Crystal  Symmetry  Case  Functional  Remark  Result  experimental value
thenardite (sodium sulfate)  Fddd, orthorhombic  +4.5% biaxial (001) strain at constant perpendicular cell length  PET-OMAD-S (machine-learned potential)  -  energy difference ΔE with respect to the unstrained lattice 12.66 meV/atom; mean in-plane stress (negative in compression) 3.008 GPa  -
ordered Hg0.5Zn0.5Se  P3m1, trigonal  +1% biaxial (0001) strain at constant perpendicular cell length  Stillinger-Weber (force field)  -  energy difference ΔE with respect to the unstrained lattice 2.276 meV/atom; mean in-plane stress (negative in compression) 1.423 GPa  -
fluorite-type tin dioxide  Fm-3m, cubic  -  r2SCAN+D3(BJ)  doubtful: it includes the strain energy of another functional's geometry  E_f -1.75 eV per atom  SnO2 (tetragonal, P42/mnm): formation enthalpy -580.7 kJ/mol (298 K)
Pb2ZnS2Se  I-4m2, tetragonal  -  HSE06  -  calculated energy gap 0.50 eV  -
Sb3B5N8  Pmm2  -  vdW-DF-cx  doubtful: it includes the strain energy of another functional's geometry  E_f -0.06 eV per atom  -
ordered W0.5Mo0.5O2  Cm, monoclinic  under 2 GPa pressure  PBE+D3(BJ)  -  mean atomic volume 11.1 Å^3/atom  -
HfSi7C8  P3m1  -  GFN1-xTB (tight binding)  -  mean atomic volume 11.9 Å^3/atom  -
La2LuAlO6  R3, rhombohedral  -  r2SCAN  -  calculated E_g (direct) 4.737 eV  -
In2AlAs3  I-4m2  -  HSE06@PBE  -  calculated E_g (direct) 0.935 eV  -
CSiGe2  R3m, rhombohedral  -  SevenNet-0 (machine-learned potential)  -  E_f 0.46 eV per atom  -
defect chalcopyrite CdGa2Se4  I-4  +1.5% biaxial strain in the (001) plane  PBEsol  -  conduction-band effective mass 0.13 mₑ  unstrained CdGa2Se4 (I-4): electron mass 0.14 m_e (single crystal, 13 K, analysis of measured exciton spectra)
HfTiNbN3  P-3m1, trigonal  -  PET-OMAD-S (machine-learned potential)  -  E_f -1.68 eV per atom  -
TiTaNbCo9  Amm2, orthorhombic  -  PBE  doubtful  electronic density of states near the Fermi level (within about 0.4 eV) 1.118 states/eV per atom; DOS spin polarization near E_F -30.48 %  -
ordered MoS0.75Se1.25  P3m1, trigonal  P3m1-type order, 30% pairs of dissimilar atoms  LDA  doubtful: it includes the strain energy of another functional's geometry  total energy minus that of the P3m1 configuration in which 15% of pairs are unlike -2.361 meV/atom  -
WTiV2O8  P2/m, monoclinic  under 8 GPa pressure  PBE  -  unit-cell parameter a 4.636 Å; b-axis lattice constant 2.873 Å; lattice parameter c 9.269 Å; crystal density 6.210 g/cm3; average nearest-neighbor distance 1.919 Å; shortest V–neighbor distance in the first coordination shell 1.891 Å  -
Ta2NbCN2  Pm, monoclinic  -  r2SCAN  -  mean atomic volume 11.7 Å^3/atom  -
rock-salt cobalt monohydride  -  -  r2SCAN  without LO-TO splitting  maximum zone-center phonon frequency (no LO-TO splitting) 678 cm^-1  -
ScTaO4  P21  +3% biaxial strain in the (100) plane  HSE06  -  calculated E_g (direct) 4.703 eV  -
Al  Fm-3m  -  PBE  -  mean atomic volume 16.5 Å^3/atom  volume 16.60 Å³/atom (diffraction)
GeMoAs2F4  Amm2  -  PBE+D2  doubtful: it includes the strain energy of another functional's geometry  E_f -1.12 eV per atom  -
NaLiAl2O4  C222_1, orthorhombic  -  PBEsol  -  mean atomic volume 11.6 Å^3/atom  -
HfSeTe  P2/m  +2.4% uniaxial strain along [100], other dimensions held  PBE+D3(BJ)  -  minimum optical phonon frequency ω_min at the Γ point (imaginary modes negative) -49.22 cm^-1  -
ordered RuGe0.125Si0.875  R3, rhombohedral  -  vdW-DF-cx  doubtful: the gap is so narrow that the bands may be inverted  m_h* (harmonic average over directions) 1.521 mₑ  -
KCaBr2I  Pmma, orthorhombic  -  MACE-MPA-0 (machine-learned potential)  -  mean atomic volume 40.7 Å^3/atom  -